crystal  symmetry  system  method  volume [Å³ per atom]  observed
Al2CoY  #63  +1.5% uniaxial strain along [100]  HISS  17.4  -
Sr2IrZn  R3m  -  r2SCAN+rVV10+SOC  32.0  -
LaAcCs2S3O  #6  -  MACE-MPA-0+D3(BJ) (machine-learned potential)  30.6  -
BeZn3Se3Te  P3m1  -  GGA-PBEsol  22.4  -
SnSiO4  #30  -  GGA-PBEsol  9.8  -
NbLi2PO6  #148  -  SevenNet-0 (machine-learned potential)  9.2  -
Sn3PO4F3  #146  -  r²SCAN  17.4  volume = 17.34 Å³/atom (diffraction)
BeNaAgSiSe4  I-4  -1.6% uniaxial strain along [110]  r²SCAN  22.9  -
GaPSSe3  #1  +1.5% biaxial strain in the (001) plane  GGA-PBEsol  24.9  -
W3ZrO8  #1  -  PET-MAD-S 1.6 (machine-learned potential)  10.6  -
Ag2ZnGeSe4  I-4  -  PET-OMAD-S+D3(BJ) (machine-learned potential)  23.3  -
ZnPt2Hf  #123  -  HSE  16.2  -
Zn2PtCa  #123  -  optPBE-vdW  18.8  -
K2Te5  #12  -  LDA  34.0  -
Cd2PdPtH8  C2/m  -  PET-MAD-S 1.6 (machine-learned potential)  10.1  -
Ni2W  #71  -  SevenNet-l3i5 (machine-learned potential)  12.5  -
MoNb2  #63  -  MACE-MPA-0 (machine-learned potential)  17.2  -
TiRh2  Cmmm  -  PET-OMat-S (machine-learned potential)  14.5  -
chalcopyrite BeSiP2  -  -  r²SCAN  16.7  -
GaAsO4  C2221  -  r2SCAN+rVV10  14.0  GaAsO4 (P3121): volume = 13.63 Å³/atom (293 K, diffraction)
Al4BP5  #119  -  r²SCAN  18.7  -
NdTaSbO  P4/nmm  -  HSE  20.8  -
IrB  #187  -  HSE  10.6  -
Ni2AgSn  P63/mmc  -  PET-OMat-S (machine-learned potential)  15.6  -